DFT results

At the revPBE+D3(BJ) level, γ-Si3N4 (space group Fd-3m) shows a calculated band gap of 3.42 eV. When it is measured, the band gap is 4.8 eV (cubic spinel, powder, soft X-ray absorption and emission spectroscopy).
According to PBE, rock-salt rubidium bromide (space group Fm-3m) (+3% biaxial strain in the (110) plane, other dimensions held) has a calculated band gap of 4.02 eV. Experimentally, unstrained RbBr (Fm-3m) has a band gap of 7.2 eV.
At the TPSS level, Fe4SrZr (space group F-43m) (spins ferromagnetic) shows a calculated band gap of 0.00 eV.
At the LAK level, Hf3ZrO8 (space group P2/m) (at 3 GPa) shows a calculated band gap of 4.34 eV.
At the RPBE level, FeCoNi (space group P3m1) shows a calculated band gap of 0.00 eV.
According to PBE0@PBE, SSeSi (space group P3m1) has a calculated band gap of 1.97 eV.
According to HSE06, zinc-blende ZnTe (+3.6% biaxial strain in the (001) plane, other dimensions held) has a calculated band gap of 1.29 eV. Measurements on unstrained ZnTe (cubic, F-43m) find a band gap of 2.2 eV (298 K).
According to GFN1-xTB (tight binding), Mo3ReS5Se3 (space group P3m1) (remark: doubtful: it relaxed to a cell whose proportions differ from the given one's by over 8%) has a calculated band gap of 0.00 eV.